Computed values

Compound & Symmetry & System & experimental value & Method & Remark & Volume [Å³/atom] \\
\hline
TiS2 & Pca21 & - & TiS2 (C2/m): volume = 39.12 Å³/atom (diffraction) & rMS-RPBEl & - & 18 \\
Nb3Ga & Pmmn & - & Nb3Ga (Pm-3n): volume = 17.21 Å³/atom (diffraction) & HSE & - & 17 \\
TiIrCoAl & F-43m & at a pressure of 4 GPa & - & r²SCAN & - & 13 \\
BeCd4Se3Te2 & Imm2 & - & - & GGA-PBEsol & - & 28 \\
HfTiTaSn & P4mm & - & - & r²SCAN & - & 19 \\
ordered HgS0.5Te0.5 & P-4m2 & under biaxial strain of +1% in the (001) plane & - & SOGGA11-X & - & 31 \\
Rb2Mg2PSb & P4mm & - & - & r²SCAN & - & 30 \\
LuTaAs2 & P63/mmc & - & - & optB88-vdW & - & 20 \\
V4Fe3Co3Al2 & I4/mmm & - & - & r²SCAN & doubtful & 12 \\
Li2In2S3Se & C2 & - & - & PET-MAD-S 1.6 (machine-learned potential) & - & 24 \\
HfV2TaC4 & Pmm2 & - & - & HSE & - & 10 \\
TiWGe2Si2 & F222 & - & - & HSE03 & - & 15 \\
ordered BaSe0.25Te0.75 & Pmmm & - & - & vdW-DF3-opt2 & - & 41 \\
ScGaAlN3 & I4mm & at 8 GPa & - & GGA-PBEsol & - & 9 \\
Zn2SnSiSbAs3 & P1 & - & - & HSE & - & 25 \\
TaHfSi2P2 & P4mm & - & - & PET-OMAD-S (machine-learned potential) & - & 16 \\